| formula | space group | system | theory | net magnetic moment μ [μ_B/atom] | observed |
|---|---|---|---|---|---|
| rhombohedral V3AsO7 | #160 | - | PBE+U | 0.55 | - |
| trigonal intermetallic Rh3Co7 | #156 | (0001)-plane biaxial strain: -2% | DFT (LDA) | 1.17 | - |
| hexagonal intermetallic ScNi5 | #191 | -2.4% uniaxial deformation along [0001], cell otherwise fixed | DFT (PBEsol) | 0.25 | - |
| cubic intermetallic Mo6CoIr | #200 | (111)-plane biaxial strain: +1.5% | DFT (PBE) | 0.25 | - |
| orthorhombic Gd5Ga2As (gadolinium gallium arsenide) | #38 | - | PBE+U | 4.75 | - |
| rhombohedral Mn3CoSi4 (manganese cobalt silicide) | #146 | -1% uniaxial deformation along [0001] | vdW-DF-cx | 0.17 | - |
| rhombohedral FeAlO3 (iron aluminum oxide) | #148 | - | DFT (PBE) | 0.00 | FeAlO3 (orthorhombic, Pna21): saturation moment per atom = 0.08 μB (powder, approximate, spontaneous magnetization per Fe) |
| orthorhombic CaGeCrO4 | #62 | - | DFT (r2SCAN) | 0.00 | - |
| tetragonal intermetallic Fe5Co2PtNi2 | #123 | under 6 GPa | LDA (VWN) | 1.86 | - |
| LaCoSb | P63/mmc | - | DFT (PBE) | 0.25 | - |
| trigonal intermetallic Ru2IrCo | #156 | (0001)-plane biaxial strain: +1% | DFT (PBE) | 0.41 | - |
| rhombohedral Ca3RhCrO6 (calcium rhodium chromium oxide) | #167 | - | PBE+U | 0.00 | - |
| orthorhombic LiNb2VO8 (lithium niobium vanadium oxide) | #59 | - | PBE+U | 0.00 | - |
| fct PtFe | - | under 6 GPa | DFT (PBE) | 0.00 | PtFe (P4/mmm) at ambient pressure: net moment = 1.7 μB/atom |
| tetragonal intermetallic MnFeNi6 | #123 | - | PW91 | 1.24 | - |
| trigonal Zr4Fe6AlSb (zirconium iron aluminum antimonide) | #164 | ferromagnetic configuration | DFT (LDA) | 0.59 | - |